SrCaMgP2 (Cmc21) by r²SCAN+rVV10 => volume 24.6 Å³ per atom
Mo₂ZrN (P4/nmm) by r2SCAN => volume 14.0 Å³ per atom
Ho3CrO6 (R-3) by r2SCAN => volume 13.2 Å³ per atom
Hg₂CsCl₅ (P2₁/m) by r²SCAN+rVV10 => volume 29.0 Å³ per atom
InNi₄Sb (Cmcm) by r2SCAN => volume 14.0 Å³ per atom
AlZn₃Sr₂ (P-6m2) by r2SCAN => volume 25.5 Å³ per atom
Mg₆Ge₂Si (Immm) by r2SCAN => volume 21.4 Å³ per atom
GaNaS₂ (I-42d) by r2SCAN => volume 22.8 Å³ per atom
Rh₄La₃P₄ (Immm) by r2SCAN => volume 18.6 Å³ per atom
TiPb₃O₅ (P2₁) by r2SCAN => volume 18.1 Å³ per atom
InBi₂Se₄ (R-3m) by r²SCAN+rVV10 => volume 27.7 Å³ per atom
Cr₄Mn₅O₁₂ (P-1) by r²SCAN+U => volume 10.9 Å³ per atom
scandium monoselenide (P6₃/mmc) by r²SCAN+rVV10 => volume 20.4 Å³ per atom; vs experimental value: ScSe (Fm-3m): volume 20.09 Å³/atom (diffraction)
TaBSe (Cmcm) by r2SCAN => volume 15.3 Å³ per atom
Zn₁₀YCa (Pmmm) by r2SCAN => volume 16.8 Å³ per atom
Rh₅Y (P6/mmm) by r2SCAN => volume 16.6 Å³ per atom; vs experimental value: volume 16.38 Å³/atom (diffraction)
ordered GeTe₀.₈₇₅S₀.₁₂₅ (R3m) by r²SCAN+rVV10 => volume 26.6 Å³ per atom
Al₃CuEr₃Ge₂ (P-62m) by r2SCAN => volume 19.0 Å³ per atom
Er₄SiTe₃ (Cmmm) by r²SCAN+rVV10 => volume 27.2 Å³ per atom
iron tungstate (P-1) by r²SCAN+U => volume 11.3 Å³ per atom; vs experimental value: FeWO4 (P2/c): volume 11.25 Å³/atom (diffraction)
GST124 (R3m) by r²SCAN+rVV10 => volume 31.1 Å³ per atom
RuPr₃Ge₂ (Pnma) by PBEsol => volume 24.8 Å³ per atom
rock salt lead telluride by r²SCAN+rVV10 => volume 34.2 Å³ per atom; vs experimental value: volume 29.18 Å³/atom (diffraction)
alpha-LiAlO2 (R-3m) by HSE06 => volume 8.0 Å³ per atom; vs experimental value: LiAlO2 (P41212): volume 10.52 Å³/atom (diffraction)
Sn₂Au₁₅Sr₂ (R-3m) by r2SCAN => volume 20.6 Å³ per atom
Al₃RhLi (Cmcm) by r²SCAN+rVV10 => volume 13.8 Å³ per atom
Mo2Ga5 (P4/mbm) by r2SCAN => volume 15.8 Å³ per atom
Zn₄NaSb₃ (P6₃/mmc) by PBEsol => volume 24.1 Å³ per atom; vs experimental value: volume 24.94 Å³/atom (295 K, diffraction)
LiCu8 (P-1) by r²SCAN+rVV10 => volume 11.3 Å³ per atom
Co9S8 (Fm-3m) by r2SCAN => volume 13.5 Å³ per atom; vs experimental value: volume 14.39 Å³/atom (diffraction)
SbAsTeSe₂ (R3m) by r²SCAN+rVV10 => volume 26.8 Å³ per atom
CdPrCsTe₃ (Cmcm) by HSE06 => volume 40.6 Å³ per atom; vs experimental value: volume 38.59 Å³/atom (293 K, diffraction)